{"compound": "TlFeBr3", "space_group": "Pnma", "method": "r2SCAN+U+rVV10", "formation enthalpy [eV/atom]": -0.9}
{"compound": "Gd2CdSb4", "space_group": "P-4m2", "method": "r2SCAN", "bulk modulus B [GPa]": 59}
{"compound": "lutetium oxychloride (LuOCl)", "space_group": "No. 59", "measured": "LuOCl (phase not stated): formation enthalpy = -227 kcal/mol, or -3.28 eV/atom (298 K)", "method": "r2SCAN+rVV10", "formation enthalpy [eV/atom]": -3.4}
{"compound": "Tl2SnF6", "space_group": "No. 225", "method": "r2SCAN", "net magnetization [μB/atom]": 0.0}
{"compound": "LiIrS2", "space_group": "No. 62", "method": "r2SCAN+rVV10", "net magnetization [μB/atom]": 0.0}
{"compound": "ThCuGa", "space_group": "No. 109", "method": "r2SCAN", "bulk modulus B [GPa]": 101}
{"compound": "LaYSi2", "space_group": "I41md", "method": "r2SCAN", "net magnetization [μB/atom]": 0.1}
{"compound": "Ca2ScAlO5", "space_group": "No. 46", "method": "HSE06", "theoretical minimum direct energy gap [eV]": 5.19}
{"compound": "Rb2BaMo2O8", "space_group": "No. 166", "measured": "optical gap = 4.4 eV (UV/Vis-NIR absorption edge)", "method": "HSE06", "theoretical band-gap energy [eV]": 6.0}
{"compound": "copper iron sulfide (CuFeS2)", "space_group": "No. 1", "measured": "CuFeS2 (chalcopyrite, tetragonal, I-42d): ordered moment = 3.23 μB (for Fe, 300 K, powder neutron diffraction)", "method": "r2SCAN", "largest site-resolved magnetic moment [μB]": 3.38, "magnetization [T]": 0.16, "magnitude of the spin polarisation P at the Fermi energy [%]": 19, "FM stabilisation energy against the most favourable competing order [meV per magnetic atom]": -305}
{"compound": "K2PtSb", "space_group": "Cmcm", "method": "r2SCAN+rVV10", "cell volume per atom [Å³ per atom]": 30}
{"compound": "NiSeS", "space_group": "P213", "method": "a test of r2SCAN's magnetic order (no splitting calculated)", "HSE06 mean altermagnetic band splitting [eV]": 0.000}